First-principles data

Zr5TaGe4 (space group P4/m) was studied in PET-OMAD-S (machine-learned potential) (remark: without LO-TO splitting), where its top optical phonon equals 263 cm⁻¹.

Within DFT (PBEsol), Fe₃Ge (space group Fm3̄m) (under biaxial strain of -1% in the (110) plane) is found to have a volume of 11 Å³ per atom. In experiments on unstrained Fe3Ge (P63/mmc), the volume is 12.21 Å³/atom (diffraction).